Calculated properties

Formula; Symmetry; Case; Theory; Remark; Result; observed
BN (boron nitride); Fmm2, no. 42; +2.4% biaxial strain in the (010) plane, other dimensions held; GFN1-xTB (tight binding); -; theoretical band gap Eg 3.61 eV; unstrained BN (phase not stated): band gap = 6.4 eV (300 K, indirect)
ordered Mg₀.₅Hg₀.₅S₅; C2/m, no. 12; -; PBE+D3(BJ); -; "a-axis length 8.917 Å; b 7.984 Å; c 7.795 Å; ρ 3.436 g/cm3; average nearest-neighbor distance 2.155 Å; lattice parameter β (conventional cell) 108.2 °"; -
ordered SnS₁.₇₅Se₀.₂₅; R3m, no. 160; -; PBE; -; formation energy per atom -0.36 eV/atom; -
ordered Sb₂Se₀.₅Te₂.₅; C2/m, no. 12; -; PET-MAD-S 1.6+D3(BJ) (machine-learned potential); -; frequency of the lowest Γ-point optical mode (negative values denote imaginary frequencies) 38.44 cm⁻¹; -
W4SeTe7; Pm; -; PBE+D3(BJ); -; "shortest center-to-vertex distance in the Se coordination polyhedron 2.635 Å; longest Se bond length in the first coordination shell 2.691 Å"; -
Pb₃SnO; Pm3̄m, no. 221; -; r2SCAN; without LO-TO splitting; highest optical phonon frequency at Γ 69 cm⁻¹; -
Re3SnS4Se4; Pmm2; -; WC; -; average DOS within approximately ±0.4 eV of the Fermi level 0.336 states/eV per atom; -
BiSb₃S₂Te₄; R3m, no. 160; -1.2% biaxial strain in the (001) plane; PBE+D3(BJ); -; "ΔE vs. the undeformed cell 1.994 meV/atom; average in-plane stress (tensile positive) -0.949 GPa"; -
PaIr₃; Pm3̄m, no. 221; +2.4% biaxial strain in the (001) plane, other dimensions held; PBEsol; without LO-TO splitting; highest optical phonon frequency at Γ 154 cm⁻¹; -
Ge₂ScSbTe₅; R3m, no. 160; -; rev-vdW-DF2; -; theoretical band gap Eg 0.00 eV; -
wurtzite aluminum nitride; -; +0.8% biaxial strain in the (11-20) plane; PBEsol; -; "ΔE vs. the undeformed cell 1.601 meV/atom; average in-plane stress (tensile positive) 3.182 GPa"; -
ordered LiTa₀.₅Nb₀.₅O₃; C2, no. 5; -1% uniaxial strain along [010]; MACE-MPA-0+D3(BJ) (machine-learned potential); -; volume per atom 11.9 Å^3/atom; -
Zr₂PtNiSn₂; R3m, no. 160; -1.5% uniaxial strain along [1-100]; PBE; -; "directionally averaged hole effective mass (harmonic mean) 0.569 m_e; ΔE vs. the undeformed cell 2.470 meV/atom; uniaxial stress (+ tensile, − compressive) -2.553 GPa"; -
geikielite (MgTiO3); R-3; -; PET-OMAD-S+D3(BJ) (machine-learned potential); -; volume per atom 10.0 Å^3/atom; volume = 10.25 Å³/atom (diffraction)
Er2CH2; I-4m2; -; PBEsol; -; magnetic moment per atom 1.16 μ_B/atom; -
TiNbCu₃; I4mm, no. 107; +1% biaxial strain in the (001) plane; PBEsol; -; "a-axis length 3.105 Å; c 14.25 Å; ρ 8.010 g/cm3; average nearest-neighbor distance 2.563 Å; shortest center-to-vertex distance in the Cu coordination polyhedron 2.509 Å; longest Cu bond length in the first coordination shell 3.178 Å"; -